[HSE06] NaI (F-43m): calculated smallest valence-to-conduction band separation at the same k-point = 4.86 eV; vs measured: NaI (Fm-3m): band gap = 5.9 eV (at an uncertain temperature)